DFT results

A sheet of Sb2Se2Te (-0.8% biaxial strain in its plane) was studied in HSE06@PBE, where its calculated band gap equals 1.1 eV.
Within PBEsol, monoclinic IrCoCu₄Al₆ [P2/m] is found to have a calculated band gap of 0.0 eV.
monoclinic CdHg₂Zn₃Te₆ [Cm] was studied in HSE06@PBE, where its calculated band gap equals 1.1 eV.
cubic CuIn₂O₄ [Fd3̄m] was studied in r²SCAN, where its calculated band gap equals 0.0 eV.
SrSnBi2 [I4/mmm] (-0.8% uniaxial strain along [110]) was studied in BLYP (remark: doubtful: it relaxed to a cell whose proportions differ from the given one's by over 8%), where its calculated band gap equals 0.0 eV.
tetragonal Fe₃Ni₂ [P4/mmm] was studied in vdW-DF-cx, where its calculated band gap equals 0.0 eV.
Within GW (G₀W₀@PBE), orthorhombic SnSiO₄ [Cmmm] is found to have a calculated band gap of 4.1 eV.
Within rVV10, monoclinic TaZrTe₄ [P2/m] (using the TaPtTe₄ cell parameters) is found to have a calculated band gap of 0.0 eV.
Within HSE06, wurtzite MgO [P63mc] (+3% biaxial strain in the (11-20) plane, other dimensions held) is found to have a calculated band gap of 4.8 eV. Measurements on unstrained MgO (Fm-3m) find a band gap of 7.77 eV (reflectance).
Within revPBE+D3(BJ), trigonal GaAl₂As₃ [P3m1] ((0001)-plane biaxial strain: +1%) is found to have a calculated band gap of 1.1 eV.
tausonite (SrTiO₃) ((001)-plane biaxial strain: -3%) was studied in HSE06, where its calculated band gap equals 3.2 eV. In the lab, unstrained SrTiO3 (cubic perovskite, Pm-3m) shows a band gap of 3.2 eV.
A sheet of In2TeSe was studied in HSE06, where its calculated band gap equals 2.3 eV.
Within PBE, monoclinic InAlO₃ [Cm] ((010)-plane biaxial strain: -0.8%) is found to have a calculated band gap of 2.1 eV.
Within HSE06+D3(BJ), MgCdHF3 [Cmcm] is found to have a calculated band gap of 6.0 eV.
β-tin-type InSb [I-4m2] was studied in WC, where its calculated band gap equals 0.0 eV. When InSb (F-43m) is measured, the band gap is 0.16 eV.
orthorhombic SnGeO₄ [Pmn2₁] was studied in HSE06@PBE, where its calculated band gap equals 2.4 eV.
Within PBEsol, tetragonal HfMoS₅ [I4mm] is found to have a calculated band gap of 0.0 eV.
tetragonal YGaN₂ [P4̄m2] was studied in GW (G₀W₀@PBE), where its calculated band gap equals 1.0 eV.
orthorhombic Ti₂CN [Pmm2] ((100)-plane biaxial strain: +1.2%) was studied in r²SCAN, where its calculated band gap equals 0.0 eV.
Within r2SCAN+rVV10, trigonal NbSnTe₄ [P3m1] is found to have a calculated band gap of 0.0 eV.
Within PBEsol, hexagonal Na₃As [P6₃/mmc] (remark: doubtful: the gap is so narrow that the bands may be crossed or inverted) is found to have a calculated band gap of 0.1 eV.
Within HSE06, stannite CuZn₂InSe₄ (at a pressure of 0.5 GPa) is found to have a calculated band gap of 1.3 eV.
Within HSE06@PBE, hexagonal Ge₃Si₃N₈ [P6̄] ((0001)-plane biaxial strain: -2%) is found to have a calculated band gap of 4.9 eV.
Within LDA (VWN), cubic Sr₃PbF₈ [Pm3̄m] (using the Ca₃PbF₈ cell parameters) is found to have a calculated band gap of 5.0 eV.